{"formula": "Si", "sg": "P-1, no. 2", "case": "point defect Ga_Si (site 1 of 4), on 1 of 32 sublattice sites", "xc": "PBEsol", "a [Å]": 3.845, "unit-cell parameter b [Å]": 6.324, "c [Å]": 7.173, "change in cell volume per atom [%]": 0.280}
{"formula": "CdSiP2", "sg": "P3m1", "case": "neutral Cd-on-P antisite (next to 1 Cd and 3 Si), 36-atom cell, from the pure elements", "xc": "LDA", "formation energy [eV]": 1.05}
{"formula": "InAlO₃", "sg": "C2/m, no. 12", "xc": "PBE", "closest atom–atom distance [Å]": 1.769}
{"formula": "PbCl2-type CaF₂", "xc": "PET-MAD-S 1.6 (machine-learned potential)", "mean atomic volume [A^3/atom]": 12.3, "expt.": "CaF2 (Fm-3m): volume 13.58 Å³/atom (diffraction)"}